compound	symmetry	method	calculated band gap [eV]	observed
CsAuAs4O6	P6/mmm	HSE06	1.6	-
Ca2SiS4	Fd-3m	HSE06	1.7	-
V-phase Sc2AlSi2	-	r2SCAN	0.0	-
MgRh2Ir2Be2	I4/mmm	r2SCAN	0.0	-
GaOBr	Pca2_1	HSE06	3.3	-
InAlO2	I-42d	HSE06	2.2	-
TlTcO4Cl2	I-4	HSE06	3.5	-
AgBe2InTe4	I-4	r2SCAN	1.2	-
UAl2	Fd-3m	r2SCAN	0.0	band gap = 0 eV (a metal, no gap)
CoSbS	P2_1/c	r²SCAN+rVV10	0.0	CoSbS (Pbca): band gap = 0.69 eV (undoped, from high-temperature resistivity, Arrhenius fit of resistivity)
zinc-blende ZnS	F-43m	r²SCAN+rVV10	2.7	band gap = 3.7 eV (zinc blende)
chalcopyrite AgInS2	-	HSE06	1.5	band gap = 1.9 eV (chalcopyrite, direct, at unspecified low temperature, electroreflectance)
Pb2LaO3I	Pmma	HSE06+D3	3.1	-
RbAu	Fm-3m	HSE06	2.6	-
Li4MoO5	P-1	r2SCAN	3.1	-
Lu2PoO2	I4/mmm	HSE06	0.8	-
TiMoS	P4/nmm	r2SCAN	0.0	-
ReO3F	Cmc2_1	HSE06	3.6	-
PdPt5Sn2	I4mm	r2SCAN	0.0	-
beta-GaO(OH)	Pmn21	HSE06	5.2	GaO(OH) (Pnma): band gap = 4.9 eV (nanostructure, UV-vis absorption)
CsAuF6	P3m1	DD-r²SCANH with spin-orbit coupling	8.1	-
LiAlSe2	Pna21	HSE06	4.2	band gap = 3.6 eV (powder, optical band gap)
MgRhCu4	Cmmm	r2SCAN	0.0	-
LuAc2Mg	Fm-3m	r2SCAN	0.0	-